DFT results

We ran rev-vdW-DF2 on CH2OH adsorbed on (321)-oriented molybdenum after prior adsorption of 2.4 C₅H₅ groups per nm² (1.67 nm² surface supercell) (remark: the layer has a lower arrangement that the search missed) and found that its net adsorbate charge (Bader partitioning of the electron density) is -0.52 e, its ΔWF on adsorption is 0.01 eV and its top harmonic vibrational frequency of the adsorbed species is 2971 cm-1.

When the complex formed by substitutional fluorine on the oxygen site and an oxygen monovacancy in alpha-quartz silicon dioxide in #154 (net magnetization 0 μB (q = +3), 1 μB (q = +2), metastable geometry for q = +2) is calculated with HISS (remark: one charge is never the lowest (negative U); the pair isn't bound at some charges; an unsure charge correction; one vibration describes it poorly; such values missed their lab check), the electron–phonon coupling strength (Huang–Rhys factor) in charge state +3, from the geometry of charge state +2 is 65, the 1D effective phonon energy ħΩ, charge +3, +3/+2 CCD is 33 meV, the 1D effective phonon energy ħΩ, charge +2, +3/+2 CCD is 20 meV and the photoluminescence linewidth at 0 K for recombination of a valence-band hole with the defect in charge state +2 is 0.52 eV.

When the ligand transfer O* + SOF2 → O-SOF* + F*, which hands F to a top Hf atom (originally bonded to 6 O) on bare (-111) surface of monoclinic HfO2 (surface unit cell of 1.31 nm²) is calculated with rev-vdW-DF2//r2SCAN+rVV10 (remark: not checked against measurements), the E_ads of the reactant prior to reaction (more negative = stronger binding) is -0.89 eV and the reaction energy from the separated reactants to the product is -2.26 eV.

When an O atom (bonded to 2 Ga and 1 Zn; 3.15 Å from the defect) at an O vacancy (charge 0; the missing O was bonded to 3 Ga; nearest metals Ga at 1.4 Å, Ga at 1.5 Å, Ga at 2.8 Å, Ga at 3.4 Å and Ga at 3.6 Å) in a-Ga-Zn-O (cation ratio Ga:Zn = 2:1) is calculated with LAK on r2SCAN geometries (remark: such values missed their lab check; a learned potential made the glass; includes a lasting rearrangement of the glass), the C_Q (e²qQ/h) of ¹⁷O is 5.75 MHz.

We ran r2SCAN on HSE06 geometries on the complex formed by substitutional beryllium on the silicon site and substitutional sulfur on the carbon site in 4H-carborundum in #186 (4H polytype, charge +1, spin 1/2, on the hexagonal site of Si and the quasi-cubic site of C, about C1 symmetry, nucleus: C with 3 Si at 1.87 Å and 1 Be at 2.08 Å, with the most spin) (remark: in a test radical the isotropic part was over 25% off the all-electron value) and found that its ¹³C isotropic hyperfine parameter a_iso is 63.4 MHz and its b(¹³C) (where A∥ = a + 2b) is 38.3 MHz.

We ran ωB97M-V//r2SCAN+rVV10 on SiMe4 adsorbed on GaN(0001), with NH2 on three in four of the top Ga atoms and NH3 on the rest (coverage 0.95 per nm², intact) (remark: not checked against measurements; the slab has an unscreened polarization field) and found that its energy of adsorption, negative when adsorption is favorable is -0.38 eV.

When Nb on Hf's site in a stack of amorphous HfO2 between TiN(001) electrodes with 5.2 more O per nm² (2.6 Å from the electrode's outer plane at interface 1, at a site bonded to 1 N + 7 O, 8.6×10¹³ per cm²) is calculated with LAK (remark: one site in one model), the change in the electrode's Bader electron count caused by the defect is 0.34 and the Bader effective charge of the Nb atom (negative = electrons gained) is 2.87 e.

When substitutional zirconium on the lanthanum site in A-lanthanum(III) oxide (charge 0, spin 1/2, about Cs symmetry, nucleus: La with 7 O at 2.36 to 2.69 Å, 4.02 Å from the atom with the most spin, mean of 2 alike) is calculated with HSE06 (remark: hardly checked against measurements for such a metal; this charge is never the stable one; the isotropic part lacks core polarization), the smallest-magnitude principal value of the ¹³⁹La hyperfine tensor is 12.1 MHz, the principal ¹³⁹La hyperfine coupling of second-largest magnitude is 12.4 MHz and the ¹³⁹La A-tensor principal component (largest in magnitude) is 14.1 MHz.

When Rh2Si in Pnma (Co2Si-type structure, axes b < a < c) is calculated with PBEsol, the cell length a is 5.357 Å, the unit-cell parameter b is 3.923 Å and the cell parameter along the c axis is 7.401 Å. As measured, it has a = 5.41, b = 3.93, c = 7.38 Å (X-ray diffraction, on the paper's own axes).

We ran r2SCAN+rVV10 on the band of the antisymmetric C-H stretch of CH3 bonded to Si (mixed with the antisymmetric C-H stretch of CH3 bonded to N; 4 modes per cell) at the reacting site after the step SiMe2(NMe2)2 → SiMe2(NMe2)* + NMe2* on clean (0001) face of α-phase Al2O3 (1.4 nm² supercell) (remark: other bonds also changed, which the equation doesn't show; the product may have lower forms) and found that its mean bond distance of the stretching bonds is 1.094 Å and its longitudinal Cartesian force constant between the bonded atoms is 30.0 eV/Å².

We ran DD-RSH-CAM on substitutional phosphorus on the oxygen site in ordered Hf0.5Zr0.5O2 in #2 (ordered alloy, 2i site coordinated by 1 Hf, 2 Zr and 1 O, mean distance 2.20 Å) (remark: an unsure finite-size correction; this method missed its lab check) and found that its (+5/+7) level relative to the valence band maximum is 2.85 eV and its (+5/+7) level's depth below the conduction band minimum is 3.67 eV.

When an O atom (bonded to 1 H at 0.96 Å, 2 Zn at 2.07 to 2.16 Å and 1 In at 2.32 Å; bonded to the added H; 2.7 Å into the amorphous InGaZnO4 from the interface) at an O vacancy with added H (charge +3; 3.0 Å into the amorphous InGaZnO4 from the interface) in a stack of amorphous SiO2/amorphous InGaZnO4 heterostructure is calculated with HSE06 ΔSCF (remark: atoms' shifts narrowly missed their lab check; one small model of the interface; includes a wider rearrangement of the stack; an unsure alignment; atoms move off their sites; the passivant doesn't stay bonded at the defect), the defect-induced shift in the O 1s binding energy of the same atom is 1.99 eV.

We ran r2SCAN on P substituting for W at the tetragonal WSi2(110)/Ta-terminated WC-type TaN(0001) coincidence interface (one solute per 0.71 nm² of interface, lattice-matched at 4:9 surface cells with a 0.2° twist, mismatch strain of 3.1% and 2.3% taken up by TaN) (remark: this method missed its lab check; an idealized interface, with no sites tried inside the TaN; the host has moments that may be an artifact; the conductor would break within itself first) and found that its Rice-Wang change in work of separation per solute atom, solute on the WSi2 fracture surface (negative if embrittling) is -0.89 eV and its segregation-induced change in W_sep per unit area (solute staying on the WSi2 fracture surface) is -0.20 J/m².

We ran r2SCAN on F trapped at a vacancy of Mo in moly disilicide in #139 (nearest neighbors of F: 1 Si) and found that its lowest of the three local vibrational mode energies of F (host atoms fixed) is 30 meV, its F vibrational energy ħω (middle of three modes, frozen host lattice) is 30 meV and its highest F vibrational frequency ħω in the rigid-lattice approximation is 66 meV.

We ran r2SCAN ΔSCF on r2SCAN+rVV10 geometries on a C atom (in C5H7O2; bonded to H and 2 C) of reacted acetylacetone (enol) (split into C5H7O2 (on Y) and H (on O)) on hydroxylated bixbyite Y2O3(111), with 3.1 bridging OH per nm² (coverage 0.52 per nm²) (remark: not checked against measurements; other products may be lower) and found that its C 1s CLS vs. gaseous acetylacetone (C site bonded to H and 2 C) is -1.55 eV, its initial-state part of the C 1s shift (relative to C bonded to H and 2 C in gaseous Hacac) is -0.41 eV and its final-state (screening) part of the C 1s shift (relative to C bonded to H and 2 C in gaseous Hacac) is -1.14 eV.

We ran PBEsol ΔSCF on r2SCAN geometries on the complex formed by substitutional aluminum on the scandium site and substitutional fluorine on the oxygen site in cubic scandium(III) oxide in #206 (charge +1, on the Sc site with 6 O at 2.12 Å, atom: Al with 5 O at 1.85 to 1.94 Å and 1 F at 2.29 Å, part of the defect) (remark: such values missed their lab check, which had only other elements) and found that its ΔEB(Al 2p) relative to Al_Sc (q = 0) is 0.39 eV.

When a free-standing 1.17 nm thick (10-10) film of ruthenium metal in #194 (10-atomic-layer film, two Ru-terminated surfaces, each with a first interlayer distance of 0.78 Å as cleaved, 8.7 F adatoms per nm² in an ordered array on the upper one) is calculated with r2SCAN (remark: not checked against measurements; magnetic here, unlike the bulk, perhaps spuriously), the adsorption energy per F atom relative to ½ F2 (negative = bound, no ZPE) is -3.27 eV.

We ran RPBE//rev-vdW-DF2 on N2H4* → 2 NH2* on Cp-precovered Ir(211) (1.6 Cp/nm²) (1.82 nm² surface supercell) (remark: any barrier to entering the layer is left out) and found that its transition-state energy relative to the gas-phase reactant is -0.62 eV.

When substitutional lithium on the indium site in indium(III) phosphide (charge -2, Td symmetry, local vibrational mode: the 3rd highest of 3, 3-fold degenerate, in a phonon gap) is calculated with r2SCAN, the proportion of the vibrational mode's kinetic energy localised on the lithium of the defect is 0.14, the maximum kinetic energy distribution (KED) fraction among the 3 phosphorus atoms 2.45 Å from the defect's lithium is 0.12, the 2nd largest fractional contribution to the mode kinetic energy among the 3 P neighbours 2.45 Å away from the Li of the defect is 0.12, the squared amplitude of the normalised mass-weighted eigenvector on a P atom 2.45 Å from the defect Li, 3rd largest of 3 such values is 0.12, the fraction of the mode's kinetic energy on a P atom 2.46 Å from the defect's Li atom is 0.12 and the fraction of the mode's kinetic energy on a nearby In atom (largest contribution among 3 such atoms) is 0.03.

When an O atom (bonded to 3 In and 1 Ga; 3.92 Å from the defect) at interstitial H (charge -1; as a hydroxyl; nearest metals Ga at 2.3 Å, Ga at 2.4 Å, In at 2.8 Å, In at 3.0 Å and In at 3.1 Å) in amorphous In-Ga oxide (In:Ga = 3:1) is calculated with LAK on r2SCAN geometries (remark: such values missed their lab check; a learned potential made the glass; it may ionize in a larger cell; metals trap two of the electrons, and in HSE06 such forms are almost never as stable as charge +1), the C_Q (e²qQ/h) of ¹⁷O is 1.79 MHz.

When the gas-phase dissociative ionization e⁻ + Y(NH2)(NMe2)2 → Y(NMe2)2⁺ + NH2 + 2 e⁻ is calculated with PBE0-D3(BJ)//ωB97X-D3(BJ) (remark: not checked against measurements), the thermodynamic threshold energy at 0 K is 9.16 eV.

We ran HSE06 on In on Ga's site next to Li on Ga's site in beta-Ga2O3 in C2/m (charge -1, spin 1/2, on the Ga site with 4 O at a mean 1.84 Å and the Ga site with 6 O at a mean 2.00 Å, about C1 symmetry, nucleus: O with 2 Ga at 1.78 to 1.84 Å and 1 Li at 1.83 Å, 2.77 Å from the atom with the most spin) and found that its principal component of A(¹⁷O) with the smallest absolute value is -0.24 MHz, its principal component of A(¹⁷O) with the second-largest magnitude is -0.30 MHz, its largest-magnitude principal value of the ¹⁷O hyperfine tensor is -24.6 MHz and its A_iso^core(¹⁷O) is 6.66 MHz.

When an O atom (bonded to 1 In, 1 Ga and 2 Zn; 2.76 Å from the defect) at an O vacancy with one H 2.3 Å away (charge -1; as H on metal; the missing O was bonded to 3 In and 1 Ga; the metals nearest to the vacant site are In at 1.9 Å, In at 1.9 Å, Ga at 2.1 Å, In at 2.6 Å and Ga at 3.6 Å) in InGaZnO4 in the amorphous phase is calculated with r2SCAN (remark: such values missed their lab check; a learned potential made the glass; it may ionize in a larger cell; metals trap two of the electrons, and in HSE06 such forms are almost never as stable as charge +1), the C_Q (e²qQ/h) of ¹⁷O is 1.50 MHz and the asymmetry parameter η of the electric field gradient tensor is 0.28.

We ran TASK on arsenic vacancy near the HfO2/GaAs(110) interface (depth 0.9 Å into GaAs from interface 1 (top GaAs(110)/HfO2 interface), bonded to 3 Ga and 1 Hf) (remark: one site in one model; shallow levels aren't counted; includes a wider rearrangement of the stack; the defect moves or rebonds away from this site) and found that its stable defect charge at EF − EV = 0, with EV that of GaAs is 1 e and its stable charge state at the CBM of GaAs is -3 e.